Simulation summary

With DFT-r2SCAN, we obtain for lead europium selenide (PbEuSe2) (P4/mmm) a magnetic moment of 0.00 μB/atom.

Calculations on copper nickel oxide (CuNiO2) (C2/m) with DFT-r2SCAN yield a magnetic moment of 0.00 μB/atom.

With DFT-r2SCAN, we obtain for Rb2Ni5Se5 (Pmmm) a magnetic moment of 0.00 μB/atom.

With r2SCAN+U, we obtain for MgMnSi2O6 (C2) a magnetic moment of 0.00 μB/atom.

Calculations on RbAu3Tl intermetallic (Cmcm) with DFT-r2SCAN yield a magnetic moment of 0.00 μB/atom.

With vdW-DF-cx, we obtain for BaGe2Br6 (R3) a magnetic moment of 0.00 μB/atom.

With r2SCAN+U, we obtain for cesium mercury iron fluoride (CsHgFeF6) (F-43m) a magnetic moment of 0.00 μB/atom.

With DFT-PBE, we obtain for tungsten osmium boride (WOsB) (Pnma) a magnetic moment of 0.00 μB/atom.

Calculations on Li3MnCu2 (Pmmn) with DFT-r2SCAN yield a magnetic moment of 0.00 μB/atom.

With r2SCAN+U, we obtain for copper manganese fluoride (CuMn2F6) (Pbcn) (remark: the magnetic order is undecided) a magnetic moment of 0.00 μB/atom.

With DFT-r2SCAN, we obtain for quaternary Heusler MnFeCoGa (remark: the magnetic order is undecided) a magnetic moment of 0.00 μB/atom. In the lab, MnFeCoGa (F-43m) shows a saturation moment per atom of 0.8025 μB (5 K, SQUID magnetometry).

Calculations on FeBe3 intermetallic (I4/mmm) with DFT-r2SCAN yield a magnetic moment of 0.00 μB/atom.

Calculations on NaMnSnS4 (P2/m) with DFT-PBE yield a magnetic moment of 0.53 μB/atom.

Calculations on YPoCl (Cmcm) with r2SCAN+rVV10 yield a magnetic moment of 0.00 μB/atom.

With DFT-r2SCAN, we obtain for lanthanum silicide (LaSi) (Cmcm) (remark: the magnetic order is undecided) a magnetic moment of 0.07 μB/atom.

Calculations on nickel manganese osmium oxide (NiMn2OsO6) (P21/c) with r2SCAN+U yield a magnetic moment of 1.00 μB/atom.